{"compound": "NbSi", "space_group": "Fm-3m", "method": "r2SCAN meta-GGA", "volume [Å³/atom]": 16.9}
{"compound": "MnFe3", "space_group": "P6_3/mmc", "method": "DFT (PBEsol)", "remark": "doubtful", "volume [Å³/atom]": 10.0}
{"compound": "Ta2Ge", "space_group": "I4/mmm", "method": "rVV10", "volume [Å³/atom]": 17.8}
{"compound": "ScAl3N4", "space_group": "Amm2", "system": "at 4 GPa", "method": "DFT-LDA", "volume [Å³/atom]": 10.9}
{"compound": "ordered Ga0.25Al0.75As0.5Sb0.5", "space_group": "P3m1", "method": "HISS+SOC", "volume [Å³/atom]": 25.7}
{"compound": "ZrTiCu", "space_group": "P4/mmm", "method": "r2SCAN+SOC", "volume [Å³/atom]": 17.2}
{"compound": "10H-silicon carbide", "space_group": "P3m1", "system": "at 4 GPa", "experiment": "SiC (P3m1) at ambient pressure: volume = 10.34 Å³/atom (diffraction)", "method": "Tersoff (force field)", "volume [Å³/atom]": 10.2}
{"compound": "FeCdSn2SbAs3", "space_group": "Cm", "method": "r2SCAN meta-GGA", "remark": "not the ground state", "volume [Å³/atom]": 28.1}
{"compound": "MgTe", "space_group": "F-43m", "experiment": "MgTe (P63mc): volume = 32.42 Å³/atom (diffraction)", "method": "DFT (PBEsol)", "volume [Å³/atom]": 33.4}
{"compound": "CaTi2O4-type magnesium aluminate", "experiment": "MgAl2O4 (Fd-3m): volume = 9.45 Å³/atom (diffraction)", "method": "PET-OMAD-S (machine-learned potential)", "volume [Å³/atom]": 8.6}
{"compound": "HfZrAg2", "space_group": "P4mm", "method": "vdW-DF3-opt2", "volume [Å³/atom]": 19.4}
{"compound": "Ta4Cr3", "space_group": "I4/mmm", "method": "HSE06 hybrid DFT", "volume [Å³/atom]": 15.1}